DFT results

Heusler Ni2TiGa in Fm-3m, cubic by AM05 -> lattice constant a 5.808 Å; vs observed: a = 5.88 Å (diffraction)
FeB-type hafnium monosilicide by HSE06 -> volume 17 Å³/atom; vs observed: volume 16.97 Å³/atom (diffraction)